Simulation summary

TlSbF<sub>8</sub> (Amm2, no. 38) was studied in PBEsol (remark: doubtful), where its hole mass (harmonic mean over directions) equals 2.604 m_e.
Within HSE06, HfTaMoS<sub>6</sub> (R3, no. 146) (remark: doubtful: it includes the strain energy of another functional's geometry) is found to have an energy of formation of -1.2 eV per atom.
CsNaHgBi (R3m, no. 160) was studied in HSE06, where its calculated band gap equals 0.0 eV.
Within rev-vdW-DF2, La<sub>2</sub>GeCl<sub>2</sub> (R-3m, no. 166) (+0.8% equibiaxial strain in (0001)) is found to have a calculated band gap of 0.4 eV.
CAuClSe (Cmcm, no. 63) (-1.5% equibiaxial strain in (010)) was studied in HSE06+D3, where its mean electron mass equals 0.81 electron masses.
Within HSE06, Ca<sub>2</sub>HfTiO<sub>6</sub> (I4/m, no. 87) (+0.8% uniaxial deformation along [100]) is found to have a lattice constant c of 7.941 Å, a density of 5.559 g/cm³, a mean distance to the nearest neighbour of 2.058 Å, a shortest distance from Ti to its first shell of neighbours of 1.935 Å, a longest distance from Ti to its first shell of neighbours of 1.960 Å and a mean transverse strain of -0.198 %.
Within r2SCAN, K<sub>2</sub>SrCd<sub>2</sub>Te<sub>4</sub> (C2/m, no. 12) is found to have an energy of formation of -1.2 eV per atom.
Cd<sub>5</sub>HgS<sub>3</sub>Te<sub>3</sub> (Cm, no. 8) (-0.8% equibiaxial strain in (001)) was studied in HSE06, where its lattice constant a equals 16.17 Å, its lattice constant b equals 4.378 Å, its lattice constant c equals 10.56 Å, its density equals 5.726 g/cm³, its mean distance to the nearest neighbour equals 2.626 Å and its shortest distance from Hg to its first shell of neighbours equals 2.605 Å.
Y<sub>2</sub>S<sub>2</sub>Se (Immm, no. 71) was studied in LDA (remark: doubtful), where its hole mass (harmonic mean over directions) equals 0.606 m_e.
Within PBEsol, Cs<sub>2</sub>MnF<sub>6</sub> (P-3m1, no. 164) (+2% (0001) biaxial strain, out-of-plane dimension fixed) is found to have a net moment of 0.3 μB per atom.
Within rMS-RPBEl, fcc Ir is found to have a volume of 14 Å³ per atom. Measurements on it find a volume of 14.15 Å³/atom (diffraction).
W<sub>2</sub>S<sub>3</sub>Se (R3m, no. 160) (-2.4% equibiaxial strain in (0001)) was studied in r2SCAN+D3(BJ), where its strain normal to the (0001) plane equals 1.257 %.
Within r2SCAN+D3(BJ), CS<sub>2</sub> (P4<sub>2</sub>/mnm, no. 136) (P = 1.5 GPa) is found to have an enthalpy relative to the Pnma structure of 18.63 meV/atom.
Within AM05, Ti<sub>4</sub>InP<sub>3</sub> (P6<sub>3</sub>/mmc, no. 194) (remark: doubtful: it includes the strain energy of another functional's geometry) is found to have an energy of formation of -1.0 eV per atom.
Within BEEF-vdW, NbGe (Immm, no. 71) (uniaxially strained by +1.5% along [100], zero transverse strain) is found to have a density of states within about 0.2 eV of the Fermi level of 0.302 states/eV per atom and a mean Fermi velocity of 3.277 10⁵ m/s.
Within HSE06, MoVTe<sub>4</sub> (P-3m1, no. 164) (-1% equibiaxial strain in (0001)) is found to have a largest spin moment on one atom of 1.423 μB.
YPdGeSi (Cmcm, no. 63) was studied in r2SCAN, where its lattice constant a equals 4.096 Å, its lattice constant b equals 17.32 Å, its lattice constant c equals 4.207 Å, its density equals 6.589 g/cm³, its mean distance to the nearest neighbour equals 2.610 Å and its shortest distance from Si to its first shell of neighbours equals 2.414 Å.
β-MoB2 (R-3m) was studied in LDA (remark: doubtful: it includes the strain energy of another functional's geometry), where its energy of formation equals -0.5 eV per atom. When MoB2 (hexagonal, P6/mmm) is measured, the formation enthalpy is -96.2 kJ/mol (298 K).
Sc<sub>2</sub>Al<sub>3</sub>BN<sub>6</sub> (R3, no. 146) (+3% equibiaxial strain in (0001)) was studied in r2SCAN, where its calculated band gap equals 3.2 eV.
Hf<sub>2</sub>PdSi<sub>2</sub> (C2/m, no. 12) was studied in vdW-DF-cx, where its density of states within about 0.2 eV of the Fermi level equals 0.400 states/eV per atom.
Within r2SCAN, TaW<sub>2</sub>Ti<sub>4</sub>Cu<sub>2</sub> (C2/m, no. 12) (at the lattice parameters of TaW<sub>2</sub>Ti<sub>4</sub>Mo<sub>2</sub>) is found to have a density of states within about 0.2 eV of the Fermi level of 1.098 states/eV per atom.
Within MACE-MPA-0 (machine-learned potential), TaCo4Al5 (P4/mmm) (remark: without LO-TO splitting) is found to have a top optical phonon of 373 cm⁻¹.
C<sub>4</sub>H<sub>8</sub>N<sub>10</sub>O<sub>8</sub> (P-1, no. 2) (P = 4.5 GPa) was studied in rVV10, where its hole mass (harmonic mean over directions) equals 2.816 m_e.
Within mBEEF, RuFe<sub>2</sub>ZnC (P4/mmm, no. 123) is found to have an energy of formation of 0.1 eV per atom.